Compound & Space group & Case & Method & Remark & Result & measured \\
\hline
FrOsF$_{6}$ & R$\bar{3}$, #148 & (11$\bar{2}$0)-oriented surface, film 8.1 angstroms in thickness & r2SCAN & - & electron affinity 5.11 eV & - \\
Mg$_{2}$Y$_{2}$Cu & Ibam, #72 & (100)-oriented surface, film 12.7 angstroms in thickness & HSE06 & doubtful: it includes the strain energy of another functional's geometry & surface energy 1.17 J/m2 & - \\
F3 Li2 Rb1 & I4/mmm, tetragonal & - & GW (G0W0 from r²SCAN) & - & calculated smallest direct gap 11.35 eV & - \\
Ta$_{3}$W$_{2}$Mo & P2/m, #10 & - & MACE-MPA-0 (machine-learned potential) & without LO-TO splitting & top optical phonon 205 cm-1 & - \\
IrAl$_{3}$ & P6$_{3}$/mmc, #194 & substitutional Ga on the Al site (GaAl) (11-fold site), doped with 16.7% gallium & r2SCAN & - & density of states within about 0.4 eV of the Fermi level 0.214 states/eV per atom & - \\
BaIr & P63/mmc & (11-20) surface, 7.9 Å film & r2SCAN & - & surface energy 0.88 J/m2 & - \\
Ti$_{2}$InN & R3m, #160 & neutral B interstitial defect (B$_{i}$), 28-atom cell, chemical potentials of the pure elements & SevenNet-l3i5 (machine-learned potential) & - & defect formation energy 1.17 eV & - \\
Ti4AuSiN2 & P-6m2 & Ge substituting for Si, 1 in 4 & PBEsol & - & density of states within about 0.4 eV of the Fermi level 0.499 states/eV per atom & - \\
K2HgGeSe4 & I-42m & - & HSE06 & - & calculated widest gap near the Fermi level 2.502 eV; calculated gap between filled and empty levels 2.502 eV & - \\
NbMo$_{7}$ & R$\bar{3}$m, #166 & neutral Mo vacancy defect (VMo) (site 3 of 3), 32-atom cell, Mo-rich growth conditions & r²SCAN+SOC & doubtful: it includes the strain energy of another functional's geometry & defect formation energy 3.64 eV & - \\
Hf6VAs2 & P31m & Ta substituting for Hf (12-fold site), 1 in 18 & PET-MAD-S 1.6 (machine-learned potential) & - & substitution energy 0.17 eV & - \\
InGa$_{4}$PSb$_{4}$ & R3m, #160 & (11$\bar{2}$0)-oriented surface, film 6.4 angstroms in thickness & PBEsol & - & ionization energy 4.76 eV & - \\
NbSeSI$_{2}$ & P$\bar{1}$, #2 & nanosheet, 2-layer-thick film & optB88-vdW & - & hole mass (harmonic mean over directions) 1.433 m_e & - \\
YIrZn & Cmcm, #63 & (100)-oriented surface, film 4.1 angstroms in thickness & LDA & doubtful: it includes the strain energy of another functional's geometry & surface energy 1.92 J/m2 & - \\
IrNi3Si4 & R3 & - & r2SCAN & - & lattice constant a 6.424 Å; lattice constant c 7.861 Å & - \\
CsRbK$_{2}$Cl$_{4}$ & P2/m, #10 & neutral K vacancy defect (VK) (site 2 of 2), cell size N$_{atoms}$ = 32 & r2SCAN & - & calculated widest gap near the Fermi level 5.569 eV; calculated gap between filled and empty levels 0.000 eV & - \\
RuIr$_{2}$Si$_{2}$ & P$\bar{3}$m1, #164 & (0001)-oriented surface, film 10.2 angstroms in thickness & PBEsol & - & density of states within about 0.2 eV of the Fermi level 0.603 states/eV per atom & - \\
TiNiSb & F$\bar{4}$3m, #216 & substitutional Pt on the Ni site (PtNi), 1/8 substitution & r2SCAN & - & lattice constant a 5.952 Å; mean distance from the doped site to its 8 nearest neighbours 2.672 Å; change in volume per atom 2.105 % & - \\
Ca$_{2}$RuRhO$_{6}$ & C2/m, #12 & (110)-oriented surface, film 11.9 angstroms in thickness & HSE06 & - & net moment 0.30 μB/atom & - \\
SrTiO$_{3}$ & R$\bar{3}$c, #167 & neutral Sr vacancy defect (VSr), 40-atom cell, chemical potentials of the pure elements & r2SCAN & - & defect formation energy 9.63 eV & - \\
Ta$_{2}$WMoN$_{4}$ & P3m1, #156 & neutral Ta vacancy defect (VTa) (site 2 of 2), cell size N$_{atoms}$ = 32 & r²SCAN+rVV10 & - & density of states within about 0.4 eV of the Fermi level 0.211 states/eV per atom & - \\
KCrOsO6 & P312 & (11-20) surface, 10.2 Å film & HSEsol & not the ground state; doubtful: this k-mesh is coarse for a metal & electron affinity 5.92 eV & - \\
Y$_{3}$RhPd$_{2}$In$_{2}$Sn & Cm, #8 & neutral Rh-on-Pd antisite defect (RhPd), 27-atom cell, chemical potentials of the pure elements & r2SCAN & - & defect formation energy 0.17 eV & - \\
ordered Cd$_{0.6}$Hg$_{0.4}$S & Imm2, #44 & (010)-oriented surface, film 10.3 angstroms in thickness & HLE17 & - & ionization energy 7.46 eV & - \\
Ca$_{4}$In$_{2}$O & I4$_{1}$/amd, #141 & (001)-oriented surface, film 13.7 angstroms in thickness & HISS & doubtful: it includes the strain energy of another functional's geometry & surface energy 0.80 J/m2 & - \\
ordered AlP$_{0.5}$Sb$_{0.5}$ & Pmc2$_{1}$, #26 & (010)-oriented surface, film 14.2 angstroms in thickness & r2SCAN & - & ionization energy 4.83 eV & - \\
Ca$_{3}$Mg$_{4}$Ge$_{4}$ & C2/m, #12 & substitutional Sb on the Ge site (SbGe) (6-fold site), 1/12 substitution & HSE06 & - & density of states within about 0.4 eV of the Fermi level 0.134 states/eV per atom & - \\
CsAgCl$_{2}$ & P4/nmm, #129 & (001)-oriented surface, film 9.7 angstroms in thickness & HSEsol & - & calculated band gap 3.65 eV & bulk CsAgCl2 (Cmcm): optical gap 4.17 eV (powder, UV-vis spectrum) \\
GeCr$_{2}$VSe$_{6}$ & R3, #146 & - & PBEsol+DMFT & - & largest lasting moment of a d shell in the paramagnet 3.276 μB; largest instantaneous moment of a d shell 3.499 μB & - \\
RhAl$_{8}$ & I4/mmm, #139 & (100)-oriented surface, film 12.6 angstroms in thickness & PBEsol & - & surface energy 1.20 J/m2 & - \\
Fe2Co5RuGa8 & I4/mmm & - & BEEF-vdW & - & net moment 0.23 μB/atom & - \\
HfFe$_{4}$Pt & F$\bar{4}$3m, #216 & neutral Pt vacancy defect (VPt), cell size N$_{atoms}$ = 24 & LDA & doubtful & net spin moment of the cell 29.47 μB & - \\